DFT results

ScBi2FeO6 (R3), +2% biaxial strain in the (0001) plane by HSEsol (remark: not the ground state) => largest spin moment on one atom 3.982 μB
AgGa (Pm-3m) by WC => volume 17 Å³/atom [measured: volume = 15.94 Å³/atom (diffraction)]
PtCoNiAl (P4mm) by DFT-PBE => density 11.18 g/cm³, mean distance to the nearest neighbour 2.498 Å, lattice constant a 2.797 Å, mean distance from the Pt site to its 14 nearest neighbours 2.770 Å
HfTi3Si4 (Pm), -3% uniaxial strain along [100] by WC => density of states within about 0.2 eV of the Fermi level 0.272 states/eV per atom
intermetallic RuAl₃ (R3̄m) by LAK => density of states within about 0.2 eV of the Fermi level 0.393 states/eV per atom, mean Fermi velocity 8.564 10⁵ m/s
orthorhombic NiSi (Pnma), at 8 GPa by MS2 => density of states within about 0.2 eV of the Fermi level 0.246 states/eV per atom
In₂Ga₂SSe₃ (P3m1), at 0.5 GPa by HSE06@PBE => computed band gap 1.3 eV
gallium aluminum antimonide Ga₂AlSb₃ (P3m1) by PET-MAD-S 1.6 (machine-learned potential) => bulk modulus 50 GPa
TiHf2NbO8 (Cmmm), +1.6% biaxial strain in the (001) plane by DFT-PBEsol => lattice constant a 6.807 Å, lattice constant b 6.870 Å, lattice constant c 6.151 Å, density 7.226 g/cm³, mean distance to the nearest neighbour 2.028 Å, shortest distance from Hf to its first shell of neighbours 2.047 Å
6H-SiC (P63mc), started as P63mc by MACE-MPA-0 (machine-learned potential) => formation energy -0.3 eV/atom [measured: formation enthalpy = -65.2 kJ/mol (6H, 298 K)]
hafnium tin sulfide HfSnS₄ (C2/m), lattice parameters set to TiSnS₄ values by DFT (LDA) => density of states within about 0.4 eV of the Fermi level 0.152 states/eV per atom
bcc In by DFT-PBEsol => density 7.398 g/cm³, mean distance to the nearest neighbour 3.223 Å, lattice constant a 3.722 Å, mean distance from the In site to its 8 nearest neighbours 3.223 Å [measured: In (face-centred tetragonal, I4/mmm): density = 7.3 g/cm³ (293.2 K)]
vanadium carbide VC (Fm3̄m), lattice parameters set to TaC values by vdW-DF-cx => magnetic moment 0.0 μB/atom
intermetallic Ir₄CoCu₄Al₇ (Cmm2), biaxially strained by -0.75% in the (100) plane by DFT (LDA) => longest distance from Al to its first shell of neighbours 3.106 Å, strain normal to the (100) plane 0.583 %
hexagonal Ni₂In by DFT-PBE => computed band gap 0.0 eV
barium vanadium oxide BaV₂O₄ (Pca2₁) by PBE+U => largest spin moment on one atom 1.670 μB
Cs₂Au₂Br₃Cl₃ (Fmm2) by DFT-PBE (remark: doubtful) => shortest distance from Au to its first shell of neighbours 2.360 Å, longest distance from Au to its first shell of neighbours 2.522 Å
RuFeS4 (P2/m) by DFT-PBEsol => lowest optical phonon at the zone centre (negative if imaginary) 182.5 cm⁻¹
rutile-type IrO₂, uniaxial strain ε = -1% along [001] by DFT-PBEsol (remark: without LO-TO splitting) => highest zone-center phonon 752 cm-1 [measured: unstrained IrO2 (rutile, P42/mnm): highest zone-centre phonon = 752 cm⁻¹ (A1g, highest of Raman-active modes only, Raman scattering)]
Cs2WF4Cl2 (P4/mmm) by DFT-PBE => density 4.540 g/cm³, mean distance to the nearest neighbour 2.524 Å, lattice constant a 4.258 Å, lattice constant c 12.03 Å, mean distance from the Cs site to its 8 nearest neighbours 3.332 Å
lithium tungsten oxide Li₂WO₄ (Fd3̄m), biaxially strained by -1.2% in the (001) plane by GLLB-SC => computed smallest direct gap 7.096 eV
VReS2Te2 (P-6m2) by DFT-PBE => density of states within about 0.2 eV of the Fermi level 0.671 states/eV per atom, spin polarisation near the Fermi level -22.23 %, largest spin moment on one atom 0.708 μB
TiAgCoAl (Pmmm) by LAK (remark: doubtful: it includes the strain energy of another functional's geometry) => formation energy 0.1 eV/atom
chromium hafnium zirconium nitride Cr₃Hf₂ZrN₆ (Amm2) by DFT-PBEsol => lattice constant a 4.366 Å, lattice constant b 4.368 Å, lattice constant c 12.92 Å, density 9.273 g/cm³, mean distance to the nearest neighbour 2.080 Å, shortest distance from Cr to its first shell of neighbours 1.972 Å
WSeTe, sheet by DFT-HSE06 => computed smallest direct gap 2.007 eV
HfSiC₂ (R3m) by DFT-PBE => computed smallest direct gap 1.265 eV
KAg₂PS₄ (I4̄2m), biaxially strained by +2% in the (100) plane by GLLB-SC => hole mass (harmonic mean over directions) 0.676 m_e
YScAlN3 (P3m1), +1.5% biaxial strain in the (0001) plane by DFT-PBEsol => strain normal to the (0001) plane -0.688 %
Ni3Cu3Sn2 (Pmm2), +0.5% biaxial strain in the (001) plane by DFT-PBE (remark: doubtful) => strain normal to the (001) plane -0.646 %
Re3B (Cmcm), -0.5% biaxial strain in the (001) plane by DFT-PBEsol => volume 12 Å³/atom [measured: unstrained Re3B (Cmcm): volume = 12.21 Å³/atom (diffraction)]
intermetallic SrCa (Pmma) by DFT-r2SCAN => formation energy 0.0 eV/atom
Hf2SnGeO8 (Cmm2) by DFT (LDA) => volume 11 Å³/atom